Formula	Space group	Case	Method	Remark	V/N [Å³/atom]	lab value
Sn2Si5Ge	P3m1	-1% uniaxial strain along [11-20]	MACE-MPA-0 (machine-learned potential)	-	24.3	-
tetragonal SmB5P	P4mm	-	SevenNet-0 (machine-learned potential)	-	11.6	-
trigonal WSSe	P3m1	(0001)-plane biaxial strain: +2.4%	PBE+D3(BJ)	-	19.3	-
rutile WO2	P42/mnm	-3% biaxial strain in the (001) plane	DFT-LDA	-	10.5	unstrained WO2 (P21/c): volume = 11.09 Å³/atom (diffraction)
rhombohedral ScVC2	R-3m	-	DFT (PBE)	-	10.5	-
FeAu7	Fm-3m	-	DFT (PBEsol)	not the ground state	16.6	-
hexagonal Zr6FeTe2	P-62m	-3% uniaxial strain parallel to [1-100]	PET-OMat-S (machine-learned potential)	-	21.1	-
zincblende cadmium sulfide	F-43m	-	r2SCAN meta-GGA	-	25.3	volume = 24.81 Å³/atom (diffraction)